Simulation summary

compound; space group; system; functional; remark; result; measured
strontium tantalum niobium oxide SrTaNb₂O₆; Amm2; under biaxial strain of -2% in the (100) plane; DFT-LDA; -; "maximum distance from O to its first-shell neighbors 2.147 Å; perpendicular strain ε⊥ along the (100) normal 2.021 %"; -
Al₆PAs₅; Cm; -; r2SCAN meta-GGA; -; atomic volume 22.5 A^3/atom; -
ordered Ta₀.₅Nb₀.₅P; P6̄m2; under 8 GPa pressure; DFT (PBE); -; lowest Γ-point phonon frequency excluding acoustic modes (imaginary reported as negative) 191.7 cm⁻¹; -
Al₃AsSb₂; P3m1; -; PET-OMat-S (machine-learned potential); -; formation energy per atom -0.23 eV/atom; -
TiNbN2; P-6m2; -; SevenNet-l3i5 (machine-learned potential); -; formation energy per atom -1.36 eV/atom; -
indium aluminum arsenide In₂AlAs₃; P3m1; with the lattice vectors of In₂AlSb₃; DFT (PBEsol); doubtful; "G_VRH 21.03 GPa; Hill-averaged Young's modulus 45.23 GPa; elastic tensor component C11 45.47 GPa; elastic tensor component C12 6.98 GPa; elastic tensor component C13 -0.06 GPa; elastic tensor component C33 55.03 GPa"; -
TiPbCaSrO₆; I4̄; under biaxial strain of -2.25% in the (001) plane; MACE-MPA-0 (machine-learned potential); -; atomic volume 13.0 A^3/atom; -
ruthenium cobalt nickel silicide RuCo₂NiSi₈; P2/m; under biaxial strain of -1.2% in the (100) plane; WC; -; density of states N(E) averaged over approximately EF ± 0.4 eV 0.359 states/eV per atom; -
PtSe2; -; sheet; r2SCAN meta-GGA; -; CBM depth below vacuum 4.37 eV; -
SrC2-II; C2/c; -2% uniaxial strain along [001]; DFT (PBE); -; calculated minimum direct energy gap 2.551 eV; -
B6P5N; Cm; +1.5% shear strain between [100] and [010]; r2SCAN meta-GGA; -; "hole eff. mass (directional harmonic avg.) 0.301 mₑ; E_strain 1.452 meV/atom; shear component of the stress tensor 2.933 GPa"; -
ordered Si₀.₅Ge₀.₅; P6̄m2; under biaxial strain of +0.8% in the (0001) plane; GFN1-xTB (tight binding); -; atomic volume 23.4 A^3/atom; -
PbSi5C5Sn; P3m1; -; rSCAN; doubtful; density of states N(E) averaged over approximately EF ± 0.4 eV 0.143 states/eV per atom; -
In2Al4NP5; Cm; +0.75% uniaxial strain along [100]; DFT (PBEsol); -; atomic volume 20.1 A^3/atom; -
body-centered cubic Na; -; under 6 GPa pressure; DFT-LDA; -; atomic volume 23.6 A^3/atom; Na (Im-3m) at ambient pressure: volume 39.49 Å³/atom (293 K, diffraction)
intermetallic AgCuAl₂; Pmm2; -; LDA (VWN); -; "density of states N(E) averaged over approximately EF ± 0.2 eV 0.248 states/eV per atom; average vF 8.396 10⁵ m/s"; -
GeScSbS₄; I4̄m2; -; PET-OMAD-S (machine-learned potential); -; atomic volume 21.3 A^3/atom; -
europium gallium oxide Eu₃GaO; Pm3̄m; -; SevenNet-0 (machine-learned potential); -; formation energy per atom -1.37 eV/atom; -
ordered Co₂Hf₀.₅Zr₀.₅Si₂; Cmmm; sheared by +3.6% between the [010] and [100] axes; DFT (PBEsol); -; "density of states N(E) averaged over approximately EF ± 0.2 eV 0.522 states/eV per atom; E_strain 6.511 meV/atom; shear component of the stress tensor 4.416 GPa"; -
CaCdPF; P4/nmm; -; WC; -; "G_VRH 30.31 GPa; Hill-averaged Young's modulus 78.81 GPa; elastic tensor component C11 136.3 GPa; elastic tensor component C12 29.87 GPa; elastic tensor component C13 44.25 GPa"; -
B2 HfRu; Pm-3m; -; DFT (PBEsol); -; atomic volume 16.4 A^3/atom; volume 16.90 Å³/atom (diffraction)
tantalum tin telluride TaSnTe₄; P2/m; -; r2SCAN meta-GGA; doubtful: it includes the strain energy of another functional's geometry; formation energy per atom -0.27 eV/atom; -
barium beryllium oxide BaBe₃O₄; P6̄2c; -; DFT (PBE); -; formation energy per atom -2.71 eV/atom; -
GeZrN₂; R3̄m; -; r2SCAN+rVV10; -; "elastic tensor component C44 78.40 GPa; ν (Hill average) 0.247; polycrystalline longitudinal sound velocity 7.007 km/s; isotropic aggregate VS 4.060 km/s; Debye characteristic temperature from elastic data 572.2 K"; -
niobium osmium oxide NbOsO₄; Cmmm; -; DFT (PBE); -; lowest Γ-point phonon frequency excluding acoustic modes (imaginary reported as negative) -342.5 cm⁻¹; -
beta-Ge₃N₄; -; [11̄00] axis strained uniaxially by -2.25%; HSE06@PBE; -; calculated minimum direct energy gap 3.724 eV; -
LaLuAl2O6; I-42m; -1% biaxial strain in the (001) plane; DFT (PBEsol); -; perpendicular strain ε⊥ along the (001) normal 0.750 %; -
high-temperature clinoenstatite (MgSiO₃); C2/c; -; DFT (PBE); -; "shortest O–neighbor distance in the first coordination shell 1.608 Å; maximum distance from O to its first-shell neighbors 1.682 Å"; -
intermetallic MnNiInSn; F4̄3m; -; DFT (PBE); -; magnetic moment per atom 0.99 μB/atom; -
SnO2; P42/nmc; -; DFT-LDA; -; calculated minimum direct energy gap 0.822 eV; SnO2 (P42/mnm): band gap 3.5 eV (approximate)
titanium molybdenum selenide TiMoSe₄; -; two-dimensional structure; HSE06 hybrid DFT; doubtful: this k-mesh is coarse for a metal; electron work function 5.86 eV; -
gallium aluminum nitride GaAl₂N₃; C222; under biaxial strain of +3% in the (100) plane; DFT (PBEsol); -; atomic volume 11.0 A^3/atom; -